Simulation summary

[DFT (PBE)] spinel zinc indate (#227), +1% [111] uniaxial strain: electron effective mass m* = 0.17 m_0
[DFT (PBE)] orthorhombic Co-Cu-Sn compound Co5CuSn2 (#25): magnetic moment per atom = 0.6 μ_B/atom
[r2SCAN meta-GGA] monoclinic gallium aluminum nitride GaAl3N4 (#9): E_f = -1.4 eV/atom
[DFT (PBEsol)] monoclinic Ca2Si2AsP2Cl3 (#8) (remark: doubtful: the result may have an error that comes from the set-up or the analysis): d_avg (Cl site to first-shell neighbours) = 2.704 Å
[MACE-MPA-0+D3(BJ) (machine-learned potential)] rhombohedral thallium indium sulfide TlInS3 (#160), (0001)-plane biaxial strain: +2%: V/N = 23 Å³/atom
[DFT-LDA] tetragonal Co-Cu-Al compound Co2CuAl2 (#139): near-Fermi-level density of states (DOS, window half-width ≈ 0.2 eV) = 0.788 states/eV per atom, spin polarization near the Fermi level = -54.67 %, largest atomic spin magnetic moment = 1.246 μB
[r2SCAN meta-GGA] TaCrC2 (P4/mmm): magnetic moment per atom = 0.6 μ_B/atom
[DFT (PBE)] β-bismuth fluoride: V/N = 15 Å³/atom [measured: BiF3 (Fm-3m): volume = 12.10 Å³/atom (295 K, diffraction)]
[DFT-LDA] rhombohedral GeSiCSn (#160), -1% [0001] uniaxial strain: calculated Eg = 0.0 eV
[MACE-MPA-0 (machine-learned potential)] monoclinic tantalum niobium nitride Ta3Nb2N5 (#8): B0 = 410 GPa
[DFT (PBEsol)] rhombohedral SiGe (#166) (remark: without LO-TO splitting): highest-frequency Γ mode without LO–TO splitting = 481 cm⁻¹ [measured: Si0.5Ge0.5 (diamond-type random alloy, Fd-3m): highest zone-centre phonon = 490 cm⁻¹ (film, 300 K, Raman scattering)]
[PET-OMat-S (machine-learned potential)] YGaN2 (R-3m): wavenumber of the lowest-lying optical phonon at the Brillouin zone centre (negative if imaginary) = 76.46 cm⁻¹
[DFT (PBEsol)] orthorhombic hafnium zirconium titanium oxide HfZr2TiO8 (#35), (001)-plane biaxial strain: +1.6%: strain energy Es = 6.497 meV per atom, mean in-plane stress (negative in compression) = 5.375 GPa
[GW (G0W0@PBEsol)] trigonal Al4TeSe2S (#156): calculated Eg = 1.3 eV
[HSE06@PBE] tungsten molybdenum sulfide WMoS4, atomically thin sheet, isotropic in-plane strain of -1.5%: VBM depth below vacuum = 5.9 eV
[DFT (PBE)] tetragonal SiPb (#119), in the SiSn lattice: near-Fermi-level density of states (DOS, window half-width ≈ 0.2 eV) = 0.410 states/eV per atom, Fermi velocity averaged over the Fermi surface = 12.88 10⁵ m/s